Calculated properties

Calculations on KMo2O2Cl6 (C2/m) with r²SCAN+U+rVV10 yield a volume of 21.8 Å³ per atom.
Calculations on a randomly substituted solid solution of V1−xCrx (x = 0.75) (Im-3m, #229) with r²SCAN yield a volume of 13.0 Å³ per atom.
Calculations on Bi3GeS6 (Cmc2_1, #36) with r²SCAN+rVV10 yield a volume of 25.0 Å³ per atom.
Calculations on a randomly substituted solid solution of ZnxNi1−xCr2O4 (x = 0.25) (Fd-3m, #227) with r²SCAN+U yield a volume of 10.3 Å³ per atom.
When La2TiO5 (Pnma) is measured, the volume is 15.32 Å³/atom (diffraction). Calculations on La2TiO5 (Pnma) with r²SCAN yield a volume of 15.5 Å³ per atom.
As measured, Np (Pnma) has a volume of 19.22 Å³/atom (diffraction). With r²SCAN, we obtain for α-neptunium a volume of 18.2 Å³ per atom.
With r²SCAN+rVV10, we obtain for a random alloy of InP0.111Sb0.889 (F-43m) a volume of 33.5 Å³ per atom.
Calculations on a randomly substituted solid solution of CdTe1−xSx (x = 0.514) (F-43m, #216) with r²SCAN+rVV10 yield a volume of 29.3 Å³ per atom.
In experiments on C (Fd-3m), the volume is 5.67 Å³/atom (303 K, diffraction). Calculations on C (P6/mmm) with r²SCAN+rVV10 yield a volume of 9.3 Å³ per atom.
Calculations on a random alloy of CdTe0.886Se0.114 (F-43m) with r²SCAN+rVV10 yield a volume of 33.8 Å³ per atom.
Calculations on AgIn5Te8 (P-42m) with r²SCAN+rVV10 yield a volume of 34.9 Å³ per atom.
With r²SCAN, we obtain for a randomly substituted solid solution of HfxSn1−xO2 (x = 0.95) (P2_1/c, #14) a volume of 11.5 Å³ per atom.
Calculations on a randomly substituted solid solution of VCrWO6 (P4_2/mnm, #136) with r²SCAN+U yield a volume of 10.5 Å³ per atom.
Calculations on a randomly substituted solid solution of CuInxAl1−xTe2 (x = 0.5) (I-42d, #122) with r²SCAN+rVV10 yield a volume of 28.4 Å³ per atom.
With r²SCAN, we obtain for a random alloy of Ag0.467Cu1.533ZnSnS4 (I-42m) a volume of 20.5 Å³ per atom.
Calculations on a randomly substituted solid solution of (NixZn1−x)2P2O7 (x = 0.25) (C2/m, #12) with r²SCAN+U yield a volume of 11.0 Å³ per atom.
Calculations on a random alloy of Cr2Ga0.25Ge0.75C (P63/mmc) with r²SCAN yield a volume of 11.9 Å³ per atom.
Calculations on a random alloy of Nb0.75Mn0.25NiP (Pnma) with r²SCAN yield a volume of 12.7 Å³ per atom.
Calculations on a randomly substituted solid solution of TiNixCu1−xSi (x = 0.25) (Pnma, #62) with r²SCAN yield a volume of 13.4 Å³ per atom.
Calculations on InTlP2S6 (P-1, #2) with r²SCAN+rVV10 yield a volume of 23.6 Å³ per atom.
With r²SCAN, we obtain for a random alloy of Zn0.75Mn0.25Se (F-43m) a volume of 23.3 Å³ per atom.
With r²SCAN, we obtain for YSb3O9 (P2_1/m, #11) a volume of 12.2 Å³ per atom.
Calculations on a randomly substituted solid solution of ZnxGe1−xTe (x = 0.857) (F-43m, #216) with r²SCAN+rVV10 yield a volume of 28.9 Å³ per atom.
Calculations on Sc2N (R-3m, #166) with r²SCAN yield a volume of 16.1 Å³ per atom.